## tetragonal O4SrW, uniaxial strain ∥ [110]: +3%, transverse dimensions constant
HSE06 results
calculated smallest direct gap: 6.056 eV
energy relative to the unstrained cell: 4.316 meV/atom
uniaxial stress, positive in tension: 3.102 GPa

## Ba2CaRuSe6 (I4/m, No. 87), ε_biax = +2.4% in the (001) plane
r2SCAN results
lattice constant a: 6.930 Å
lattice constant c: 11.90 Å
density: 5.171 g/cm³
mean distance to the nearest neighbour: 2.749 Å
shortest distance from Ca to its first shell of neighbours: 2.913 Å
longest distance from Ca to its first shell of neighbours: 2.913 Å

## COS (R3m, No. 160)
HSE06+D3 results
lattice constant a: 6.357 Å
lattice constant c: 5.886 Å
density: 1.453 g/cm³
mean distance to the nearest neighbour: 1.290 Å
shortest distance from O to its first shell of neighbours: 1.162 Å
longest distance from O to its first shell of neighbours: 1.162 Å
experimental value: a = 6.21, c = 5.87 Å (F0_2, below 135 K)

## Cr2KO8RbSr (R3m, No. 160), ε_biax = +1.5% in the (0001) plane
PBEsol results
volume: 15.6 Å³ per atom

## ordered Hg0.5Zn0.5SiO3 (P3m1, No. 156)
OFR2 results
volume: 10.5 Å³ per atom

## CO2-III (Cmce, No. 64), under an applied pressure of 2 GPa
rev-vdW-DF2 results
remark: without LO-TO splitting
highest zone-center phonon frequency: 2359 cm⁻¹
experimental value: CO2 (alpha-CO2 (cubic), Pa-3): highest zone-centre phonon 2344 cm⁻¹ (film, 65 K, infrared transmission spectroscopy)

## YCuS2 (P3m1)
SevenNet-l3i5 (machine-learned potential) results
bulk modulus: 76 GPa

## O6Pb2RuTa (P4/mmm, No. 123), under an applied pressure of 15 GPa
TPSS results
density of states within about 0.2 eV of the Fermi level: 0.250 states/eV per atom
spin polarisation near the Fermi level: -56.61 %
largest spin moment on one atom: 0.741 μB